Q: What does HSE06 hybrid DFT give for orthorhombic CaSr<sub>3</sub>K<sub>2</sub>Rb<sub>2</sub>Sb<sub>4</sub> in Fmm2?
A: The calculated lowest direct bandgap is 1.915 eV.

Q: What does HSE06 hybrid DFT give for hexagonal cadmium sulphide in P6<sub>3</sub>mc (at 3 GPa)?
A: The calculated lowest direct bandgap is 2.318 eV.
Experiment gives CdS (zincblende, F-43m) at ambient pressure a band gap of 2.4 eV (300 K, direct).

Task: estimate the HSE06 hybrid DFT result for orthorhombic Sn<sub>2</sub>AgTe<sub>3</sub> in Immm.
Answer: bulk modulus B 50 GPa

Q: What does DFT (PBEsol) give for monoclinic Pb<sub>2</sub>Sb<sub>2</sub>O<sub>4</sub>IBr in Pm?
A: The average electronic part of the relative permittivity is 5.845 and the long-wavelength index of refraction (isotropic average) is 2.418.

Q: What does r2SCAN meta-GGA give for CsCaAs in P4/nmm?
A: The electron effective mass is 0.34 m₀.

Task: estimate the MACE-MPA-0 (machine-learned potential) result for tetragonal AgCu<sub>2</sub>Mo in P4/mmm.
Answer: E<sub>f</sub> 0.21 eV atom⁻¹

Q: What does DFT (PBEsol) give for orthorhombic Zn<sub>4</sub>BeSe<sub>3</sub>Te<sub>2</sub> in Imm2 (-1% uniaxial strain along [010]) (remark: doubtful)?
A: The static dielectric constant is 10.5.

Q: What does DFT-LDA give for Al2In2PAsSb2 in Cm?
A: The mixing enthalpy with respect to Cm In<sub>4</sub>PAsSb<sub>2</sub> and Cm Al<sub>4</sub>PAsSb<sub>2</sub> is 10.08 meV per atom.

Q: What does DFT (PBEsol) give for cubic IrLiCs<sub>2</sub>O<sub>6</sub> in Fm-3m?
A: The electron effective mass is 0.84 m₀.

Q: What does HSE06 hybrid DFT give for rhombohedral PtW<sub>3</sub>Hf<sub>2</sub> in R-3m?
A: The density of states within about 0.2 eV of the Fermi energy is 0.603 states/eV per atom, the arithmetic mean of the Voigt and Reuss shear moduli is 93.05 GPa, the E<sub>VRH</sub> is 246.6 GPa, the c<sub>11</sub> is 377.5 GPa, the c<sub>12</sub> is 187.8 GPa and the c<sub>13</sub> is 141.6 GPa.

Q: What does MACE-MPA-0 (machine-learned potential) give for tetragonal Mg<sub>2</sub>CaBa in P4/mmm?
A: The bulk modulus B is 20 GPa.

Q: What does DFT (PBEsol) give for Al5P2AsN2 in I-4m2 (at 1.5 GPa)?
A: The static dielectric constant is 12.7.

Task: estimate the PET-OMat-S+D3(BJ) (machine-learned potential) result for trigonal indium(III) oxide in P31c (remark: without LO-TO splitting).
Answer: highest phonon wavenumber at q = 0 (without LO–TO splitting) 623 1/cm
Experimentally, In2O3 (cubic bixbyite, Ia-3) has a highest zone-centre phonon of 628 cm⁻¹ (powder, 300 K, Raman scattering).

Q: What does HSE06 hybrid DFT give for AgNi2In in P63/mmc?
A: The density of states within about 0.2 eV of the Fermi energy is 0.364 states/eV per atom.

Q: What does HISS give for ZrTi3N2 in Amm2?
A: The calculated band gap is 0.00 eV.

Q: What does r2SCAN meta-GGA give for Li3Sc3Ag3Al2Ga in Imm2 (+1% biaxial strain in the (001) plane)?
A: The average volume per atom is 16.9 Å^3/atom.

Task: estimate the DFT-LDA result for hexagonal AlRuNb<sub>6</sub>C<sub>4</sub> in P-6m2.
Answer: density of states within about 0.4 eV of the Fermi energy 0.462 states/eV per atom

Task: estimate the PET-OMAD-S+D3(BJ) (machine-learned potential) result for beta-CdP2 in P43212.
Answer: E<sub>f</sub> -0.05 eV atom⁻¹

Q: What does DFT (PBEsol) give for monoclinic Ti<sub>2</sub>NiHfSi<sub>4</sub> in Pm?
A: The density of states within about 0.2 eV of the Fermi energy is 0.574 states/eV per atom, the arithmetic mean of the Voigt and Reuss shear moduli is 57.75 GPa, the E<sub>VRH</sub> is 151.5 GPa, the VRH Poisson's ratio is 0.311, the longitudinal wave velocity of the polycrystalline aggregate is 5.803 km s⁻¹ and the transverse wave speed c<sub>T</sub> in a polycrystalline solid is 3.037 km s⁻¹.

Task: estimate the DFT (PBEsol) result for orthorhombic Ca<sub>3</sub>SrTe<sub>2</sub>S<sub>2</sub> in Cmmm (+1.5% biaxial strain in the (001) plane).
Answer: average volume per atom 28.7 Å^3/atom

Task: estimate the PET-MAD-S 1.6 (machine-learned potential) result for Pb2GeS2Se in I4/mmm.
Answer: wavenumber of the lowest-lying optical phonon at the Brillouin zone centre (negative if imaginary) -112.2 1/cm

Task: estimate the r2SCAN meta-GGA result for zinc-blende ZnTe (+2.25% shear strain between [001] and [110]) (remark: without LO-TO splitting).
Answer: highest phonon wavenumber at q = 0 (without LO–TO splitting) 178 1/cm
Experimentally, unstrained ZnTe (zinc blende, F-43m) has a highest zone-centre phonon of 177 cm⁻¹ (single crystal, 300 K, off-resonance Raman).

Task: estimate the r2SCAN meta-GGA result for rhombohedral Ca<sub>2</sub>PAt in R-3m.
Answer: a-axis length 4.335 Å, length of lattice vector c 22.78 Å, crystallographic density D<sub>x</sub> 4.314 g cm⁻³, ⟨d<sub>NN</sub>⟩ 3.016 Å and average distance between Ca and its 3 nearest neighbours 2.865 Å

Q: What does r2SCAN meta-GGA give for monoclinic Sn<sub>2</sub>PbZnTe<sub>4</sub> in P2/m?
A: The average Zn-site bond length (6 nearest neighbors) is 3.011 Å.